{"compound": "Ag3ClBr2", "space_group": "P-6m2", "method": "GGA-PBEsol", "remark": "doubtful", "total (electronic + ionic) dielectric constant": 14.2}
{"compound": "LaInGa", "space_group": "P-6m2", "system": "with the lattice vectors of LaHgGa", "method": "GGA-PBE", "DOS within ~0.2 eV of EF [states/eV per atom]": 0.612, "average electron speed at the Fermi level [10⁵ m/s]": 4.811}
{"compound": "MnFePtNi9", "space_group": "P4mm", "system": "(110) plane strained biaxially by -1.6%", "method": "GGA-PBEsol", "DOS within ~0.4 eV of EF [states/eV per atom]": 1.100, "spin polarization around the Fermi energy [%]": -35.60, "maximum spin magnetic moment on a single atom [μB]": 3.061, "energy difference ΔE with respect to the unstrained lattice [meV atom⁻¹]": 8.507, "mean biaxial stress (tension positive) [GPa]": -7.320}
{"compound": "Nb6Co16Si7", "space_group": "Fm-3m", "method": "GGA-PBE", "E_form [eV atom⁻¹]": -0.55}
{"compound": "ordered Hf0.25Zr0.75S2", "space_group": "Pm", "method": "HSE06@PBE", "calculated bandgap energy [eV]": 1.98}
{"compound": "α-Ga4GeO8", "space_group": "C2/m", "method": "GGA-PBE", "mass density [g cm⁻³]": 5.393, "⟨dNN⟩ [Å]": 1.876, "cell length a [Å]": 12.43, "cell parameter along the b axis [Å]": 3.049, "cell length c [Å]": 9.532, "angle β between the conventional lattice vectors a and c [deg]": 125.2, "observed": "a = 12.169, b = 3.005, c = 9.414 Å (diffraction, on the paper's own axes)"}
{"compound": "InP", "system": "(001) plane strained biaxially by -1%", "method": "GGA-PBE", "mass density [g cm⁻³]": 4.607, "⟨dNN⟩ [Å]": 2.575, "d_min(P–first shell) [Å]": 2.575, "longest P–X distance (X = first-shell neighbor) [Å]": 2.575, "(001) out-of-plane strain [%]": 1.047, "observed": "unstrained InP (zincblende, F-43m): density = 4.8 g/cm³"}
{"compound": "SrGeN2", "space_group": "P4/nmm", "method": "MACE-MPA-0 (machine-learned potential)", "E_form [eV atom⁻¹]": -0.42}
{"compound": "Na2TlScBr6", "space_group": "Fm-3m", "system": "at 8 GPa", "method": "PBE+rVV10L", "calculated bandgap energy [eV]": 0.98}
{"compound": "PdBr2", "system": "two-dimensional crystal, with the lattice vectors of NiBr2", "method": "DFT-LDA", "work function [eV]": 5.32}
{"compound": "In2Ga3P2As3", "space_group": "Cm", "method": "HSE06@PBE", "calculated Eg (direct) [eV]": 1.216}
{"compound": "ordered In0.8Ga0.2P", "space_group": "Imm2", "system": "uniaxial strain ∥ [001]: -3.6%", "method": "r²SCAN", "longest P–X distance (X = first-shell neighbor) [Å]": 2.552, "mean transverse strain ε_trans [%]": 1.295}
{"compound": "TiSi2O6", "space_group": "C222", "method": "GGA-PBEsol", "longest Si–X distance (X = first-shell neighbor) [Å]": 1.627}
{"compound": "LaRh3", "space_group": "R-3m", "system": "at 12 GPa", "method": "GGA-PBEsol", "cell length a [Å]": 5.166, "cell length c [Å]": 25.77, "mass density [g cm⁻³]": 11.23, "⟨dNN⟩ [Å]": 2.681, "d_min(La–first shell) [Å]": 2.983, "longest La–X distance (X = first-shell neighbor) [Å]": 3.602, "observed": "LaRh3 (R-3m) at ambient pressure: a = 5.326, c = 26.46 Å (diffraction)"}
{"compound": "Li2HfWO6", "space_group": "C2", "system": "uniaxial strain ∥ [001]: +0.8%", "method": "GGA-PBE", "cell length a [Å]": 5.122, "cell parameter along the b axis [Å]": 9.789, "cell length c [Å]": 5.171, "mass density [g cm⁻³]": 6.168, "⟨dNN⟩ [Å]": 1.980, "d_min(O–first shell) [Å]": 1.919}
{"compound": "GeHf2O6", "space_group": "C2", "method": "GGA-PBE", "cell length a [Å]": 9.888, "cell parameter along the b axis [Å]": 6.027, "cell length c [Å]": 6.397, "mass density [g cm⁻³]": 4.582, "⟨dNN⟩ [Å]": 1.840, "angle β between the conventional lattice vectors a and c [deg]": 92.12}